First-principles data

At the PBE level, monoclinic Al8GaInP10 [Pm] shows a volume of 21 Å³ per atom.
According to PBEsol, the (100) AlB2Fe2 MAB phase surface (5.8 Å film) has a surface energy of 3.3 J m⁻².
At the PBEsol level, trigonal CdGeN2 [P3m1] (remark: without LO-TO splitting) shows a highest phonon wavenumber at q = 0 (without LO–TO splitting) of 822 cm⁻¹.
At the PBE level, calcite-type BInO3 [R-3c] shows a lattice parameter a of 4.896 Å, a lattice constant c of 15.74 Å, a theoretical density of 5.294 g cm⁻³, a mean NN distance of 1.550 Å and a mean In–neighbor distance (6 nearest neighbors) of 2.201 Å. Experimentally, BInO3 (R-3c) has a = 4.823, c = 15.456 Å (calcite type).
According to LDA, the (100) tetragonal HfO2 surface (5.4 Å film) has an EA of 2.4 eV. In the lab, HfO2 (phase not stated) shows an electron affinity of 2.7 eV.
At the EAM (force field) level, tetragonal AlCo2Fe3 [P4/mmm] shows a frequency of the lowest Γ-point optical mode (negative values denote imaginary frequencies) of 126.3 cm⁻¹.
At the PBE+D3(BJ) level, an atomically thin sheet of tetragonal MoO10SiV2 [P-4] (1 layer) shows a formation energy per atom of -2.1 eV per atom.
At the PBE level, 3C-CSi shows a G_VRH of 191.6 GPa, a Hill-averaged Young's modulus of 442.3 GPa, a Poisson's ratio (Voigt–Reuss–Hill average) of 0.154, a polycrystalline longitudinal elastic wave velocity vl of 12.13 km/s, a transverse acoustic velocity vT in polycrystalline form of 7.756 km/s and a θD from the mean sound velocity of 1160 K. Experimentally, CSi (F-43m) has a shear modulus of 192 GPa (zinc blende (3C, beta), quoted earlier experiment), a Young's modulus of 450 GPa (polycrystal, CVD, average of commercial grades), a Poisson's ratio of 0.16 (beta, ceramic, sintered, about 93% dense), a longitudinal speed of sound of 11.2 km/s (cubic) and a Debye temperature of 1200 K (3C, 300 K). Experimentally, CSi (phase not stated) has a transverse speed of sound of 7.8 km/s (ceramic, armour-grade tile, density 3.154 g/cm3, ultrasonic).
At the AM05 level, a neutral H interstitial (H_i) in trigonal AlInN3Sc [P3m1] (24-atom cell, from the pure elements) (remark: doubtful: it includes the strain energy of another functional's geometry) shows an energy of formation of 1.9 eV.
According to PBEsol, neutral Ti on the Mg site (Ti_Mg) in rhombohedral CdMgO6Ti2 [R3] (40-atom cell) has a mean outward NN displacement Δr around the defect of -0.072 Å and a largest displacement of a host atom of 0.087 Å.
At the MACE-MPA-0 (machine-learned potential) level, the (110) surface of LiGaSe2 [I-42d] (8.3 Å film) shows a surface energy of 0.4 J m⁻².
At the PBE level, a neutral H interstitial (H_i) in tetragonal HfSeSi [P4/nmm] (24-atom cell, from the pure elements) shows an energy of formation of 0.9 eV.